DFT results

CaCH2O3Cl [C2/m] by HSE06@PBE → theoretical direct gap Eg,dir 5.305 eV
W2O3S3 [Cmm2], at 4 GPa by DFT-PBEsol → volume per atom 19 Å³ per atom
TaOS [Cmmm] by vdW-DF-C09 → theoretical VBM–CBM gap 0.0 eV
β-quartz GeO2 [P6222] by DFT-r2SCAN → theoretical direct gap Eg,dir 3.990 eV [experiment: GeO2 (rutile, P42/mnm): band gap = 4.68 eV]
chromium niobate [Cmmm], ferromagnetic (010) planes stacked antiferromagnetically by PBEsol+U → total magnetic moment per atom 0.0 μ_B/atom
theta-Ga2Cu [P4/mmm] by DFT-PBEsol → C13 73.12 GPa, C33 119.0 GPa, C44 36.15 GPa, Poisson's ratio (Voigt–Reuss–Hill average) 0.332, longitudinal wave velocity of the polycrystalline aggregate 4.218 km s⁻¹, speed of sound (shear waves, polycrystal) 2.114 km s⁻¹
GeHfO4 [F-43m] by DFT-PBEsol (remark: without LO-TO splitting) → ω_max(Γ) 1033 cm-1
w-boron nitride, +0.75% equibiaxial strain in (0001) by DFT-PBEsol (remark: without LO-TO splitting) → ω_max(Γ) 1109 cm-1 [experiment: unstrained BN (hexagonal, AA' stacking, P63/mmc): highest zone-centre phonon = 1366 cm⁻¹ (Raman spectroscopy)]
NbW2MoC4 [Cmm2] by DFT (LDA) → E_form -0.3 eV atom⁻¹
Ge2As2Te5 [P-3m1], +0.5% [11-20] uniaxial strain by rev-vdW-DF2 → volume per atom 28 Å³ per atom
Sr2ZrPbO6 [P4/mmm] by SevenNet-0 (machine-learned potential) → E_form -2.4 eV atom⁻¹
thallium chloride [Fm-3m], +0.75% [001] uniaxial strain by DFT-PBE → volume per atom 35 Å³ per atom [experiment: unstrained TlCl (Pm-3m): volume = 29.68 Å³/atom (diffraction)]
CeBC [I4mm] by DFT (LDA) → density of electronic states g(E) within roughly 0.2 eV on either side of the Fermi level 0.962 states/eV per atom, average Fermi velocity 2.325 10⁵ m/s
Al5B2P7 [Imm2], +3% biaxial strain in the (001) plane by DFT-PBEsol → cell length a 3.740 Å, unit-cell parameter b 26.50 Å, lattice parameter c 5.141 Å, density 2.433 g/cm³, mean nearest-neighbour distance 2.201 Å, shortest B nearest-neighbour distance 2.011 Å
LaYV2O6 [Pmn21] by SevenNet-0 (machine-learned potential) → lowest optical-branch frequency at the BZ center (negative for an imaginary mode) 77.70 cm-1
MnVBi2 [P-3m1] by DFT-r2SCAN → total magnetic moment per atom 1.5 μ_B/atom
Pb2STe [R-3m] by PW91 → volume per atom 31 Å³ per atom
Ni3Ag3Sn2 [P4mm] by vdW-DF-cx → E_form 0.0 eV atom⁻¹
indium monosulfide, freestanding sheet, uniaxially strained by +1.2% along a shortest lattice vector by DFT-PBEsol → ΔE vs. the undeformed cell 0.785 meV per atom, σ2D (uniaxial, tensile positive) 0.663 N/m
anhydrite (calcium sulfate), +0.8% [100] uniaxial strain by DFT-PBEsol (remark: doubtful) → orientationally averaged effective hole mass (harmonic average) 3.841 mₑ
MoSTe [R3m], -2.4% biaxial strain in the (0001) plane, other dimensions held by rev-vdW-DF2 → ΔE vs. the undeformed cell 17.69 meV per atom, average in-plane normal stress (+ tensile, − compressive) -5.675 GPa
Ruddlesden-Popper barium orthostannate, -1.2% equibiaxial strain in (001) by DFT (LDA) → theoretical VBM–CBM gap 2.5 eV
NaTaSeS [P-6m2] by DFT (LDA) → density 7.237 g/cm³, mean nearest-neighbour distance 2.588 Å, cell length a 3.402 Å, lattice parameter c 14.42 Å, Ta-site bond length averaged over the 6 nearest neighbours 2.529 Å
WMoN2 [P-6m2], -2% equibiaxial strain in (0001) by DFT-PBE → density of electronic states g(E) within roughly 0.2 eV on either side of the Fermi level 0.553 states/eV per atom, average Fermi velocity 6.266 10⁵ m/s, ΔE vs. the undeformed cell 17.49 meV per atom, average in-plane normal stress (+ tensile, − compressive) -14.05 GPa
MgAlCH [P4/mmm] by RPBE → K0 114 GPa
W2Se3Te [P3m1] by DFT-HSE06 → theoretical VBM–CBM gap 1.2 eV
AlGaN2 [Pmc21] by DFT (LDA) → volume per atom 11 Å³ per atom
Zn2SSe [P3m1] by Stillinger-Weber (force field) → volume per atom 21 Å³ per atom
KMgLuH6 [P3m1] by DFT-PBEsol → orientationally averaged effective hole mass (harmonic average) 0.336 mₑ
antifluorite potassium selenide [Fm-3m] by GLLB-SC → theoretical direct gap Eg,dir 5.668 eV
zinc metasilicate [Pbcm] by DFT-PBEsol → E_form -2.3 eV atom⁻¹ [experiment: ZnSiO3 (phase not stated): formation enthalpy = -1260 kJ/mol (298 K)]
ZrMoC2 [P4/mmm], -1.5% equibiaxial strain in (001) by DFT-r2SCAN → strain component in the direction normal to (001) 0.675 %